Computed values

AuSbS2 [P-1], neutral S vacancy (3-fold site), 32-atom cell by HSE12s => calculated maximum gap around the Fermi energy 1.350 eV, calculated E$_{LUMO}$ − E$_{HOMO}$ 1.350 eV
Ga2B3P5 [Imm2] by r²SCAN-L => calculated maximum gap around the Fermi energy 0.454 eV, calculated E$_{LUMO}$ − E$_{HOMO}$ 0.454 eV
double perovskite La$_2$MgGeO$_6$, substitutional Pb impurity at the La site, sublattice concentration 1/6 by HSE06 hybrid DFT => calculated maximum gap around the Fermi energy 4.322 eV, calculated E$_{LUMO}$ − E$_{HOMO}$ 0.991 eV, net spin magnetic moment per cell 1 Bohr magnetons, largest on-site spin moment 0.236 Bohr magnetons
Al$_3$GaSb$_4$ [Pm] by HSE06 hybrid DFT => calculated maximum gap around the Fermi energy 1.172 eV, calculated E$_{LUMO}$ − E$_{HOMO}$ 1.172 eV
AlInBP$_3$ [P3m1], substitutional As impurity at the P site (next to 1 B), sublattice concentration 1/27 by HSE06 hybrid DFT => calculated maximum gap around the Fermi energy 1.055 eV, calculated E$_{LUMO}$ − E$_{HOMO}$ 1.055 eV
Nb$_4$VO$_{12}$ [P1], substitutional Ti impurity at the Nb site (site 2 of 4), sublattice concentration 1/8 by r2SCAN meta-GGA (remark: doubtful) => calculated maximum gap around the Fermi energy 1.661 eV
CuBC4N4 [P-43m], Cl substituting for N, 1 in 16 by HSE06 hybrid DFT => calculated maximum gap around the Fermi energy 2.943 eV, calculated E$_{LUMO}$ − E$_{HOMO}$ 2.943 eV, net spin magnetic moment per cell 2 Bohr magnetons, largest on-site spin moment 0.851 Bohr magnetons
Na$_8$SbSe$_7$ [Cm], intermediate pair configuration by HSE06 hybrid DFT => calculated maximum gap around the Fermi energy 0.489 eV, calculated E$_{LUMO}$ − E$_{HOMO}$ 0.489 eV
rocksalt MgO by RS-DDH => calculated maximum gap around the Fermi energy 7.883 eV, calculated E$_{LUMO}$ − E$_{HOMO}$ 7.883 eV; vs observed: band gap = 7.8 eV (rock-salt, approximate)
anti-Ruddlesden-Popper Na$_4$OI$_2$ by HSE06 hybrid DFT => calculated maximum gap around the Fermi energy 3.658 eV, calculated E$_{LUMO}$ − E$_{HOMO}$ 3.658 eV
Sn$_5$Pt$_5$Nb$_4$ [I$\bar{4}$] by HSE06 hybrid DFT => calculated maximum gap around the Fermi energy 1.298 eV, calculated E$_{LUMO}$ − E$_{HOMO}$ 1.298 eV
In$_8$Te$_2$Se$_3$S$_3$ [Pm] by SOGGA11 => calculated maximum gap around the Fermi energy 1.125 eV, calculated E$_{LUMO}$ − E$_{HOMO}$ 1.125 eV
AlGaBN$_3$ [Cc], neutral antisite Al on the N sublattice (site 1 of 3), 36-site supercell by r2SCAN meta-GGA => calculated maximum gap around the Fermi energy 1.523 eV, calculated E$_{LUMO}$ − E$_{HOMO}$ 0.775 eV
MnMgRb$_2$F$_6$ [Fm$\bar{3}$m] by r²SCANh => calculated maximum gap around the Fermi energy 5.360 eV, calculated E$_{LUMO}$ − E$_{HOMO}$ 5.360 eV, largest on-site spin moment 4.473 Bohr magnetons
AgNCO [P2$_1$/m], substitutional Cd impurity at the Ag site, sublattice concentration 1/8 by HSE06+D3(BJ) => calculated maximum gap around the Fermi energy 2.353 eV, calculated E$_{LUMO}$ − E$_{HOMO}$ 0.000 eV
Y$_2$C$_3$N$_6$ [C2/m] by HSE06 hybrid DFT => calculated maximum gap around the Fermi energy 3.570 eV, calculated E$_{LUMO}$ − E$_{HOMO}$ 3.570 eV
SnB$_2$O$_3$F$_2$ [P31m], substitutional Ge impurity at the Sn site, sublattice concentration 1/8 by DFT (PBEsol) => calculated maximum gap around the Fermi energy 4.506 eV, calculated E$_{LUMO}$ − E$_{HOMO}$ 4.506 eV; vs observed: undoped SnB2O3F2 (P31m): band gap = 5.1 eV (powder, UV-vis reflectance)
CaF$_2$ [Fm$\bar{3}$m], substitutional Ba impurity at the Ca site, doped with 25% barium by TASK => calculated maximum gap around the Fermi energy 9.408 eV, calculated E$_{LUMO}$ − E$_{HOMO}$ 9.408 eV; vs observed: undoped CaF2 (Fm-3m): band gap = 12.1 eV
monazite-type CaSO$_4$ [P2$_1$/c] by HSE06 hybrid DFT => calculated maximum gap around the Fermi energy 8.130 eV, calculated E$_{LUMO}$ − E$_{HOMO}$ 8.130 eV
HfCu$_2$Sr$_2$Se$_5$ [C2/m] by HSE06 hybrid DFT => calculated maximum gap around the Fermi energy 0.870 eV, calculated E$_{LUMO}$ − E$_{HOMO}$ 0.870 eV
CuLi$_3$Cl$_4$ [R3m], neutral Cl vacancy (site 3 of 4), 32-site supercell by DD-RSH-CAM (remark: doubtful) => calculated maximum gap around the Fermi energy 2.856 eV
Cr3Mn3O8 [C2/m], neutral Mn vacancy (4-fold site), 28-atom cell by r²SCAN+rVV10 (remark: not the ground state) => calculated maximum gap around the Fermi energy 0.360 eV, calculated E$_{LUMO}$ − E$_{HOMO}$ 0.360 eV
MoAl$_2$O$_6$ [P4$_2$/mnm], substitutional vanadium impurity at the Mo site, sublattice concentration 1/4 by rMS-RPBEl => calculated maximum gap around the Fermi energy 1.010 eV, calculated E$_{LUMO}$ − E$_{HOMO}$ 0.000 eV
Zn$_3$PBrI$_2$ [Pm] by r2SCAN meta-GGA => calculated maximum gap around the Fermi energy 2.204 eV, calculated E$_{LUMO}$ − E$_{HOMO}$ 2.204 eV